Task: estimate the DFT (PBEsol) result for MnHg3Se4 (P-43m) (spins ferromagnetic).
Answer: DOS near E_F (about ±0.4 eV) 0.089 states/eV per atom, degree of spin polarisation around E_F 55.80 % and highest spin magnetic moment among all atomic sites 4.140 μB

Q: What does DFT (r2SCAN) give for ZnPtHfMg (P4/nmm)?
A: The DOS near E_F (about ±0.4 eV) is 0.380 states/eV per atom.

Task: estimate the DFT (LDA) result for Co₄NbTi₂Ge₄ (Immm) (+1.5% biaxial strain in the (010) plane, other dimensions held).
Answer: DOS near E_F (about ±0.4 eV) 0.817 states/eV per atom

Task: estimate the DFT (PBEsol) result for RuScNa₂O₆ (I4/mmm).
Answer: DOS near E_F (about ±0.4 eV) 0.372 states/eV per atom

Experiment gives unstrained Sn3Np (AuCu3 type, Pm-3m) an ordered moment of 0.29 μB (for Np, from Mössbauer effect, not neutrons).
Q: What does MGGAC give for Sn₃Np (P4/mmm) (+0.5% biaxial strain in the (100) plane)?
A: The DOS near E_F (about ±0.4 eV) is 0.489 states/eV per atom and the highest spin magnetic moment among all atomic sites is 3.805 μB.

Task: estimate the r²SCAN+rVV10 result for Al₃B₅N₅P₃ (P3m1).
Answer: DOS near E_F (about ±0.4 eV) 0.280 states/eV per atom

Task: estimate the BEEF-vdW result for YLu2Sc3Pd6 (Immm) (+0.5% uniaxial strain along [001]).
Answer: DOS near E_F (about ±0.4 eV) 0.698 states/eV per atom

As measured, Co3P2O8 (P21/c) has an ordered moment of 3.49 μB (single crystal, for Co, 4.2 K, single-crystal neutron diffraction).
Task: estimate the DFT (r2SCAN) result for Co₃P₂O₈ (Cmce).
Answer: DOS near E_F (about ±0.4 eV) 0.339 states/eV per atom, degree of spin polarisation around E_F -99.94 % and highest spin magnetic moment among all atomic sites 2.703 μB

Q: What does BEEF-vdW give for Ni₆Pt₅PdRu₂Mn₂ (Fmm2)?
A: The DOS near E_F (about ±0.4 eV) is 1.092 states/eV per atom, the degree of spin polarisation around E_F is -9.38 % and the highest spin magnetic moment among all atomic sites is 3.767 μB.

Task: estimate the DFT (LDA) result for HfZr3Se6Te2 (P3m1).
Answer: DOS near E_F (about ±0.4 eV) 0.242 states/eV per atom

Q: What does r²SCAN+SOC give for RbRaF6 (P-3) (remark: doubtful: the cells may differ in a second way, such as a distortion that only some of them made, so their differences needn't come from the stated change)?
A: The DOS near E_F (about ±0.4 eV) is 0.598 states/eV per atom.

Q: What does MS1 give for Pt₂HfNbTe₈ (C2/m)?
A: The DOS near E_F (about ±0.4 eV) is 0.431 states/eV per atom.

Q: What does HSEsol give for TaTiW2Mo2 (I4/mmm)?
A: The DOS near E_F (about ±0.4 eV) is 0.677 states/eV per atom.

Q: What does BEEF-vdW give for Ga₇N₂As₃Sb₂ (R3m)?
A: The DOS near E_F (about ±0.4 eV) is 0.148 states/eV per atom.

Q: What does BEEF-vdW give for Ni₈LaCaSr₂ (R3m) (at 8 GPa)?
A: The DOS near E_F (about ±0.4 eV) is 0.678 states/eV per atom.

Q: What does DFT (r2SCAN) give for IrRuMoO₆ (P3̄m1) (P-3m1 order with 33% unlike pairs) (remark: not the ground state)?
A: The DOS near E_F (about ±0.4 eV) is 0.265 states/eV per atom, the degree of spin polarisation around E_F is -0.98 %, the highest spin magnetic moment among all atomic sites is 1.742 μB and the ΔE relative to the P3m1 configuration is 2.125 meV atom⁻¹.